GaGeIn2S3 in No. 164 by HSE06+D3 -> formation energy per atom -0.6 eV/atom
O3W in No. 14, (001)-oriented surface by r2SCAN+U -> ionization potential (IP) 8.1 eV
Fe8Co7Cu in Pm-3m by r²SCAN -> volume 11 Å3/atom
AgBaP3 in No. 166, (10-11)-oriented surface by DFT-LDA (remark: perhaps lowered by a distortion) -> surface energy σ 0.4 J/m^2
Ba2BiAlTe3Se2 in Pnma by r²SCAN -> formation energy per atom -1.3 eV/atom
Be5STe4 in No. 119 by r2SCAN+rVV10 -> volume 21 Å3/atom
LuMg2S3 in No. 164, (0001)-oriented surface by r²SCAN -> surface energy σ 0.6 J/m^2
PbCu6O8 in Fm-3m, temperature: 300, grain: 50 by Boltzmann equation in r2SCAN+U -> average phonon linewidth-to-frequency ratio at 300 K from the Boltzmann transport equation with r2SCAN+U 1.08 %, κC/(κP + κC) at T = 300 K (r2SCAN+U phonon BTE) 1.80 %
CaPb4Te5 in No. 12 by HSE -> calculated band-gap energy 1.6 eV
In2SbTe in R-3m by r2SCAN+rVV10, from the optical spectrum -> plasma frequency of the conduction electrons 5.63 eV
N2WZn in No. 156, temperature: 300 by Boltzmann equation in r2SCAN -> mean phonon Γ/ω (r2SCAN, 300 K) 1.3 %, coherence fraction κC/(κP + κC) at 300 K from r2SCAN BTE calculations 0.94 %
ramsdellite TiO2 in Pnma by Boltzmann equation in the hybrid HSE06 -> coherence (tunnelling) conductivity normalised to total κL at 300 K (HSE06 + BTE) 11.77 %, lattice thermal conductivity anisotropy ratio κ_max/κ_min at 300 K (BTE, HSE06) 2.22, lowest principal lattice thermal conductivity (LTC) at 300 K from an HSE06 phonon BTE calculation 4.13 W/m·K, average fractional linewidth Γ/ω at T = 300 K from the HSE06 phonon BTE 5.46 %, κl,avg (HSE06, T = 300 K) 5.9 W/m·K [measured: TiO2 (phase not stated): thermal conductivity = 3.4 W/(m K) (ceramic, commercial substrate)]
TaTi7 in No. 38 by r²SCAN -> formation energy per atom 0.1 eV/atom
Mn4B6O13 in I-43m, temperature: 300 by Boltzmann equation in r2SCAN+U -> average phonon linewidth-to-frequency ratio at 300 K from the Boltzmann transport equation with r2SCAN+U 1.00 %
GeMoSi in No. 153, (2-1-11)-oriented surface by r²SCAN -> surface energy σ 1.7 J/m^2
O2Se in No. 135 by r2SCAN+rVV10 -> volume 14 Å3/atom [measured: volume = 14.65 Å³/atom (173 K, diffraction)]
P4PdPt in No. 14 by r2SCAN+rVV10 -> bulk modulus 176 GPa
Rb4Zn6Ga4SiBi12 in I-43m by r²SCAN -> formation energy per atom -0.2 eV/atom
Ba2HgO6Sb in No. 225 by r2SCAN+rVV10 -> formation energy per atom -2.0 eV/atom
RbNbSe2 in P63/mmc by r2SCAN+rVV10 -> elastic shear modulus 41 GPa, elastic modulus 102 GPa
AlLiO4Ti in No. 62 by r2SCANh -> formation energy per atom -3.1 eV/atom
AsCuGa2Se2 in No. 119 by r²SCAN -> volume 22 Å3/atom
AlNb6Ta in No. 200 by r²SCAN -> volume 18 Å3/atom
AsS3Sc in No. 148 by vdW-DF-cx -> formation energy per atom -1.0 eV/atom